α-RbN3 (I4/mcm): theory against experiment

Highest zone-center phonon (calculated without LO-TO splitting)
- calculated, r²SCAN+rVV10: 2101 cm⁻¹
- calculated, r2SCAN: 2100 cm⁻¹
- calculated, PBEsol: 2092 cm⁻¹
- calculated, r²SCANh: 2127 cm⁻¹
- lab: 2008 cm⁻¹ (infrared)

Lattice constant a
- calculated, HSE06: 6.374 Å
- calculated, r2SCAN: 6.313 Å
- lab: 6.36 Å (I, tetragonal, 298 K)
- lab: 6.31 Å (X-ray diffraction)

Lattice constant c
- calculated, r2SCAN: 7.478 Å
- calculated, HSE06: 7.607 Å
- lab: 7.519 Å (X-ray diffraction)
- lab: 7.537 Å (tetragonal F5_2)